First-principles data

trigonal Al3InB2N6 [P3m1, #156] by GGA-PBE => volume 9.9 Å³ per atom
cubic NbHfCaRbO6 [F-43m, #216] by DFT-LDA => volume 12.9 Å³ per atom
BaSrTiSnO6 [F-43m], -3% biaxial strain in the (001) plane by DFT-LDA => volume 12.1 Å³ per atom
tetragonal ZrHfSe4 [I-4m2, #119] by MS2 => volume 26.4 Å³ per atom
orthorhombic ScB7N8 [Cmm2, #35] by PBE+D3(BJ) => volume 9.4 Å³ per atom
monoclinic Pt8GeSi7 [Pm, #6], biaxially strained by -0.75% in the (010) plane by GGA-PBEsol => volume 15.0 Å³ per atom
zinc-blende AlAs [F-43m], +1.2% uniaxial strain along [001] by PBE+D3(BJ) => volume 23.0 Å³ per atom; vs experiment: unstrained AlAs (F-43m): volume = 22.67 Å³/atom (diffraction)
orthorhombic AgRb4Cl5 [Immm, #71] by PW91 => volume 32.7 Å³ per atom
rhombohedral AuCoMg4Li2 [R-3m, #166], ε_[0001] = +1.2%, uniaxial by MACE-MPA-0 (machine-learned potential) => volume 17.1 Å³ per atom
CoPt3Ni2 [C2/m], +1.5% biaxial strain in the (001) plane by EAM (force field) => volume 12.9 Å³ per atom
R8 germanium [R-3, #148] by GGA-PBEsol => volume 20.5 Å³ per atom; vs experiment: Ge (Fd-3m): volume = 22.64 Å³/atom (298 K, diffraction)
tetragonal ZrEuO2Cl2 [P4mm, #99] by MACE-MPA-0 (machine-learned potential) => volume 18.1 Å³ per atom
tetragonal ZnMgO2 [P-4m2, #115], biaxially strained by +2.4% in the (100) plane by PET-MAD-S 1.6+D3(BJ) (machine-learned potential) => volume 12.0 Å³ per atom
orthorhombic BiAgO2 [Pmc21, #26] by DFT-LDA (remark: doubtful: it relaxed to a cell whose proportions differ from the given one's by over 8%) => volume 15.0 Å³ per atom
Ag3Cd [P63/mmc], +0.75% uniaxial strain along [0001] by GGA-PBE => volume 18.3 Å³ per atom
Hf2TiIrSi4 [Pm], -2.25% uniaxial strain along [010] by PET-OMAD-S (machine-learned potential) => volume 15.4 Å³ per atom